First-principles data

We ran DFT-HSE06 on BaNiC2 (space group #119) and found that its calculated E_gap is 1.08 eV. We ran DFT-PBE on Sr2MnReO6 (space group #139) and found that its calculated density is 6.81 g/cm3, its E_compound − E_competing phases is 38 meV atom⁻¹, its E_coh is 5.56 eV atom⁻¹ and its density of states at the Fermi level is 0.36 per eV per atom. When antifluorite Rb2Se (space group Fm-3m) is calculated with r2SCANh, the E_form is -1.28 eV atom⁻¹. We ran r2SCAN+rVV10 on K2AgBi (space group P63/mmc) and found that its E_form is -0.33 eV atom⁻¹. We ran mBJ on Th2GeO2 (space group #164) and found that its calculated Eg^dir − Eg (mBJ) is 0.30 eV. When Ca8Sc2Pd30Ge5 (space group R-3m) is calculated with DFT-r2SCAN, the net magnetic moment μ is 0.00 μB/atom. We ran HSE06 under pressure (with r2SCAN's cells and pressures) on Ba2CaGaTe4I (space group #36) and found that its HSE06 volume deformation potential of the minimum direct band gap is 0.70 eV. When ScNi2Al3 (space group #123) is calculated with DFT-r2SCAN, the E_form is -0.56 eV atom⁻¹. When YCo4Ni (space group #191) is calculated with DFT-PBE, the PBE magnetocrystalline anisotropy field is 8.4 T, the magnetic hardness parameter κ (PBE) is 2.22, the theoretical limit of the maximum energy product (BH)_max in PBE is 144 kJ/m³ and the magnetization μ_0M (PBE) is 0.85 T. We ran r2SCAN+rVV10 on Y2SiIBr (space group P3m1) and found that its volume is 30.5 Å^3/atom. We ran DD-r2SCANH with spin-orbit coupling on LiLuO2 (space group P3m1) and found that its calculated E_gap is 7.35 eV. We ran DFT-r2SCAN on BaTiO3 (space group Amm2) and found that its calculated density is 5.95 g/cm3 and its E_coh is 6.46 eV atom⁻¹. Experimentally, BaTiO3 (phase II) has a density of 6.02 g/cm³ (calculated density, as from X-ray cell). When CuAlSiTe4 (space group #82) is calculated with r2SCAN+rVV10, the volume is 28.5 Å^3/atom. We ran DFT-r2SCAN on EuAu6Si3 (space group #12) and found that its calculated density is 11.92 g/cm3, its E_compound − E_competing phases is 18 meV atom⁻¹, its E_coh is 3.97 eV atom⁻¹ and its density of states at the Fermi level is 0.34 per eV per atom. When NaAsS2 (space group #14) is calculated with r2SCAN+rVV10, the calculated density is 2.96 g/cm3, the E_compound − E_competing phases is -43 meV atom⁻¹ and the E_coh is 3.30 eV atom⁻¹. Experiment gives it a density of 2.86 g/cm³ (monoclinic, directly measured density). When cesium monoantimonide (space group #14) is calculated with r2SCAN+rVV10, the E_form is -0.62 eV atom⁻¹. When distrontium magnesium disilicate (space group #2) is calculated with DFT-r2SCAN, the volume is 12.8 Å^3/atom. In the lab, Sr2MgSi2O7 (P-421m) shows a volume of 13.81 Å³/atom (293 K, diffraction). We ran rev-vdW-DF2 on thallium hydroxide (space group #166) and found that its calculated density is 7.26 g/cm3. When TlOH (phase not stated) is measured, the density is 7.44 g/cm³ (298 K). When Ba2FeReO6 (space group P-6m2) is calculated with DFT-r2SCAN, the calculated density is 7.41 g/cm3, the E_coh is 5.67 eV atom⁻¹ and the density of states at the Fermi level is 0.389 per eV per atom. We ran DFT-r2SCAN on La3Ga(100) surface (space group #221) (another cut of the same face) and found that its specific surface energy is 0.79 J/m^2. We ran DFT-HSE06 on CsGeI3 (space group R3m) and found that its calculated E_gap is 1.41 eV. In experiments on it, the band gap is 1.6 eV. We ran DFT-r2SCAN on calcium carbonate (space group #15) and found that its net magnetic moment μ is 0.00 μB/atom. We ran r2SCAN+rVV10 on ThOsBr (space group #164) and found that its calculated E_gap is 0.00 eV. We ran r2SCAN+rVV10 on Gd2Lu3P4 (space group #166) and found that its net magnetic moment μ is 0.00 μB/atom. We ran r2SCAN+rVV10 on Cs2RhOCl5 (space group #63) and found that its calculated E_gap is 1.51 eV. When NiTi2N3 (space group #12) is calculated with DFT-r2SCAN, the volume is 10.7 Å^3/atom. When stannite-type CuMn2InSe4 is calculated with DFT-r2SCAN, the volume is 24.7 Å^3/atom. We ran r2SCAN+U on Ca3Fe4O9 (space group C2/m) and found that its calculated density is 4.46 g/cm3 and its E_compound − E_competing phases is 51 meV atom⁻¹. We ran DFT-r2SCAN on Cs2Ba(O2)2 (space group #72) and found that its net magnetic moment μ is 0.00 μB/atom. We ran DFT-r2SCAN on ScNiAs (space group #186) and found that its calculated E_gap is 0.10 eV. We ran r2SCAN+rVV10 on YC7I2 (space group C2/m) and found that its calculated density is 4.08 g/cm3, its E_coh is 6.54 eV atom⁻¹ and its density of states at the Fermi level is 0.169 per eV per atom. When RbGaCr2O8 (space group #12) is calculated with DFT-r2SCAN, the calculated density is 3.44 g/cm3, the E_compound − E_competing phases is -34 meV atom⁻¹ and the E_coh is 4.74 eV atom⁻¹.